First-principles data

Rh$_4$Cu$_2$In$_2$BC [I4/mmm, No. 139], sheared by +2.25% between the [110] and [001] axes | DFT-PBEsol | mean density of states in a window of roughly ±0.2 eV centred on E$_F$ 0.325 states/eV per atom | ΔE vs. the undeformed cell 0.576 meV atom⁻¹ | shear stress τ 0.658 GPa
MnSi$_2$ [P4/mmm, No. 123] | PBEsol+SOC | mean density of states in a window of roughly ±0.2 eV centred on E$_F$ 0.611 states/eV per atom
Ni$_6$CuAu [P2/m, No. 10] | DFT (LDA) | mean density of states in a window of roughly ±0.2 eV centred on E$_F$ 1.584 states/eV per atom | spin polarisation near the Fermi level -71.96 % | largest local spin magnetic moment μ$_{spin}$ 0.533 μB
SrAuCuGe2 [I-4m2] | LAK | mean density of states in a window of roughly ±0.2 eV centred on E$_F$ 0.299 states/eV per atom
MoZn [I4/mmm], -1% biaxial strain in the (100) plane | DFT (r2SCAN) | mean density of states in a window of roughly ±0.2 eV centred on E$_F$ 0.338 states/eV per atom | ΔE vs. the undeformed cell 3.162 meV atom⁻¹ | mean biaxial stress (tension positive) -3.446 GPa
HfO [P-62m], -1% uniaxial strain along [11-20] | DFT-PBEsol | mean density of states in a window of roughly ±0.2 eV centred on E$_F$ 0.031 states/eV per atom | ΔE vs. the undeformed cell 1.250 meV atom⁻¹ | uniaxial stress (tension positive) -3.245 GPa
SrPdAl [P-62m, No. 189], lattice fixed to that of SrPdIn | DFT (LDA) | mean density of states in a window of roughly ±0.2 eV centred on E$_F$ 0.585 states/eV per atom
MnRhAs [P-62m, No. 189], ↑↑ spin arrangement | DFT-PBEsol | mean density of states in a window of roughly ±0.2 eV centred on E$_F$ 0.483 states/eV per atom | spin polarisation near the Fermi level -68.78 % | largest local spin magnetic moment μ$_{spin}$ 3.264 μB; vs measured: MnRhAs (P-62m): ordered moment 3.55 μB (for Mn, roughly, at 6 K, by neutron diffraction)
Cu$_3$Sb [P6$_3$/mmc, No. 194] | SG4 | mean density of states in a window of roughly ±0.2 eV centred on E$_F$ 0.247 states/eV per atom
NaAuTe$_2$ [C2/m, No. 12], biaxially strained by -1% in the (001) plane | hybrid DFT (HSE06) | mean density of states in a window of roughly ±0.2 eV centred on E$_F$ 0.138 states/eV per atom
URuGa5 [P4/mmm] | DFT-PBEsol (remark: not the ground state) | mean density of states in a window of roughly ±0.2 eV centred on E$_F$ 0.840 states/eV per atom | spin polarisation near the Fermi level 5.39 %
Hg$_5$Cu$_3$ [P4/mmm, No. 123] | HSEsol (remark: doubtful: it relaxed to a cell whose proportions differ from the given one's by over 8%) | mean density of states in a window of roughly ±0.2 eV centred on E$_F$ 0.230 states/eV per atom
LaCoZn$_3$ [Pm-3m, No. 221] | DFT-PBEsol | mean density of states in a window of roughly ±0.2 eV centred on E$_F$ 0.777 states/eV per atom | largest local spin magnetic moment μ$_{spin}$ 0.061 μB
fluorite-type AuIn$_2$, sheared by +5.4% between the [001] and [110] axes | OFR2 (remark: doubtful: the k-mesh, or the interpolation on it, may be too coarse) | mean density of states in a window of roughly ±0.2 eV centred on E$_F$ 0.348 states/eV per atom | average band velocity magnitude at E$_F$ 11.08 10⁵ m/s
Hf$_3$B$_4$ [Immm, No. 71], under 15 GPa | DFT (LDA) (remark: doubtful: the average over energy may be far from the value at the Fermi level itself, and can even change the other way) | mean density of states in a window of roughly ±0.2 eV centred on E$_F$ 0.387 states/eV per atom
LaMnGe [P4/nmm], +1% uniaxial strain along [001] | r2SCAN+SOC | mean density of states in a window of roughly ±0.2 eV centred on E$_F$ 0.911 states/eV per atom | largest local spin magnetic moment μ$_{spin}$ 3.458 μB | magnitude of the largest atomic orbital magnetic moment 0.003 μB; vs measured: unstrained LaMnGe (P4/nmm): ordered moment 3.58 μB (for Mn, 2 K, neutron powder diffraction)
Au$_2$InBi$_2$ [P6$_3$/mmc, No. 194], under 4 GPa | DFT-PBEsol | mean density of states in a window of roughly ±0.2 eV centred on E$_F$ 0.332 states/eV per atom
Ta7Ni [Im-3m], +0.75% biaxial strain in the (110) plane | DFT-PBEsol | mean density of states in a window of roughly ±0.2 eV centred on E$_F$ 0.997 states/eV per atom | ΔE vs. the undeformed cell 1.559 meV atom⁻¹ | mean biaxial stress (tension positive) 1.890 GPa
WMn4Al [F-43m] | HSE03 | mean density of states in a window of roughly ±0.2 eV centred on E$_F$ 0.450 states/eV per atom | spin polarisation near the Fermi level -57.76 %
Zr$_6$RuSi$_2$ [P-62m, No. 189], lattice fixed to that of Zr$_6$RuGa$_2$ | DFT (LDA) | mean density of states in a window of roughly ±0.2 eV centred on E$_F$ 0.979 states/eV per atom
ZrVTi$_2$Si$_4$ [Pmmm, No. 47] | optB88-vdW | mean density of states in a window of roughly ±0.2 eV centred on E$_F$ 0.561 states/eV per atom
CdI2-type HfTe$_2$, sheared by +3.6% between the [11-20] and [0001] axes | SCAN+rVV10 | mean density of states in a window of roughly ±0.2 eV centred on E$_F$ 0.201 states/eV per atom | average band velocity magnitude at E$_F$ 3.901 10⁵ m/s
face-centered cubic Rh | DFT (LDA) | mean density of states in a window of roughly ±0.2 eV centred on E$_F$ 1.313 states/eV per atom | average band velocity magnitude at E$_F$ 6.066 10⁵ m/s
In$_2$AlP$_3$ [C2/m, No. 12], biaxially strained by +0.75% in the (001) plane | DFT-PBEsol | mean density of states in a window of roughly ±0.2 eV centred on E$_F$ 0.317 states/eV per atom | ΔE vs. the undeformed cell 0.867 meV atom⁻¹ | mean biaxial stress (tension positive) 0.858 GPa
TiTa$_4$Mo [F-43m, No. 216] | DFT (r2SCAN) | mean density of states in a window of roughly ±0.2 eV centred on E$_F$ 1.296 states/eV per atom | G$_{VRH}$ 50.43 GPa | VRH Young's modulus 138.6 GPa | single-crystal elastic constant C11 251.8 GPa | single-crystal elastic constant C12 149.8 GPa | single-crystal elastic constant C44 50.06 GPa
PtZn$_8$ [I4/mmm, No. 139], biaxially strained by +2% in the (001) plane, cell otherwise fixed | DFT-PBEsol | mean density of states in a window of roughly ±0.2 eV centred on E$_F$ 0.279 states/eV per atom | mean biaxial stress (tension positive) 4.059 GPa
TaW$_3$C$_2$N$_2$ [Cm, No. 8], +0.8% uniaxial deformation along [001] | SCAN | mean density of states in a window of roughly ±0.2 eV centred on E$_F$ 0.211 states/eV per atom
FeMg$_6$Ge$_2$ [P-62m, No. 189], biaxially strained by -1.5% in the (11-20) plane | hybrid DFT (HSE06) | mean density of states in a window of roughly ±0.2 eV centred on E$_F$ 0.260 states/eV per atom | spin polarisation near the Fermi level -21.79 % | largest local spin magnetic moment μ$_{spin}$ 3.124 μB
NbW$_2$S$_5$Te [Cm, No. 8] | r2SCAN+rVV10 | mean density of states in a window of roughly ±0.2 eV centred on E$_F$ 0.330 states/eV per atom
HfRu$_2$Cu [P4/mmm, No. 123], under 4 GPa | rMGGAC (remark: doubtful: the run may have ended in a false, metastable or unconverged electronic or spin state) | mean density of states in a window of roughly ±0.2 eV centred on E$_F$ 0.987 states/eV per atom | average band velocity magnitude at E$_F$ 3.783 10⁵ m/s
NiAs-type PtSn, biaxially strained by +2.25% in the (11-20) plane, cell otherwise fixed | DFT (LDA) | mean density of states in a window of roughly ±0.2 eV centred on E$_F$ 0.437 states/eV per atom | average band velocity magnitude at E$_F$ 8.399 10⁵ m/s
Cu$_2$SnTe$_3$ [Imm2, No. 44], biaxially strained by +0.5% in the (010) plane | DFT (r2SCAN) | mean density of states in a window of roughly ±0.2 eV centred on E$_F$ 0.099 states/eV per atom | ΔE vs. the undeformed cell 0.444 meV atom⁻¹ | mean biaxial stress (tension positive) 0.488 GPa